cubic CsCdCl3 in Pm-3m
functional: GW (G0W0 from PBE)
calculated smallest direct gap: 4.389 eV
measured: CsCdCl3 (P63/mmc): optical gap = 4.75 eV (optical absorption)

RbNaAsH in P3m1, lattice parameters set to CsNaAsH values
functional: DFT-HSE06
calculated smallest direct gap: 1.408 eV

Ba3Sr3As4P2 in P-62m
functional: HISS
calculated smallest direct gap: 1.584 eV
hole mass (harmonic mean over directions): 0.658 m_e

GaAlAs2 in P3m1, +0.5% biaxial strain in the (0001) plane
functional: DD-RSH-CAM
calculated smallest direct gap: 1.536 eV

Zn$_4$Bi$_2$IBr in I$\bar{4}$
functional: DFT-HSE06
calculated smallest direct gap: 0.818 eV

NaBiTi$_2$O$_6$ in C2/m
functional: DD-PBE0
calculated smallest direct gap: 4.731 eV
measured: Na0.5Bi0.5TiO3 (alloy, R3c): optical gap = 3.03 eV (ceramic, UV-visible)

Na$_2$Li$_2$CaP$_2$ in R$\bar{3}$m, ε = -2.4% along [1$\bar{1}$00], all other strain components zero
functional: DFT-r2SCAN
calculated smallest direct gap: 1.821 eV

tetragonal KN$_3$ in I4/mcm
functional: DD-RSH-CAM
calculated smallest direct gap: 7.907 eV

B$_7$NP$_6$ in I$\bar{4}$m2, [001] axis strained uniaxially by -2.4%
functional: DFT-PBEsol
calculated smallest direct gap: 0.344 eV

LiHfPtGa in F$\bar{4}$3m
functional: GW (G0W0 from HSE06)
calculated smallest direct gap: 2.675 eV

In6GaAlP8 in R3m
functional: DFT-HSE06
calculated smallest direct gap: 1.446 eV

InTiF$_5$ in Imm2
functional: DFT-r2SCAN
calculated smallest direct gap: 2.162 eV

Cd$_3$ZnSTe$_3$ in R3m
functional: DFT-r2SCAN
calculated smallest direct gap: 0.726 eV

Ag3TiF7 in R3m, +2% uniaxial strain along [11-20], other dimensions held
functional: TASK
calculated smallest direct gap: 2.904 eV

InAl2P2As in I-4m2, -3.6% uniaxial strain along [110], other dimensions held
functional: HSEsol
calculated smallest direct gap: 2.335 eV

In$_6$PSb$_5$ in C222, 2 GPa
functional: r²SCANh
calculated smallest direct gap: 0.742 eV

MgHN in Ama2
functional: DFT-HSE06
calculated smallest direct gap: 3.973 eV

ZnMoO4 in P2/c, -1.5% biaxial strain in the (100) plane
functional: DD-RSH-CAM
calculated smallest direct gap: 4.797 eV
measured: unstrained ZnMoO4 (P2/c): band gap = 3.17 eV (powder, diffuse reflectance)

SrCaAgP in F-43m
functional: DFT-HSE06
calculated smallest direct gap: 0.456 eV

Ga2Al3As3Sb2 in Imm2, +1.5% biaxial strain in the (001) plane
functional: DSH
calculated smallest direct gap: 1.470 eV

Hf$_3$Pt$_2$SSe$_9$ in P3m1, ε = +1% along [1$\bar{1}$00], all other strain components zero
functional: rev-vdW-DF2
calculated smallest direct gap: 0.926 eV

MgHgSn$_2$P$_4$ in I$\bar{4}$, [001] axis strained uniaxially by +1.6%
functional: DD-RSH-CAM
calculated smallest direct gap: 1.232 eV

ScTaO$_4$ in I4$_1$/a
functional: GW (G0W0 from r²SCAN)
calculated smallest direct gap: 5.997 eV

Ag$_2$VPO$_6$ in C2/m, 8 GPa
functional: WC
calculated smallest direct gap: 1.782 eV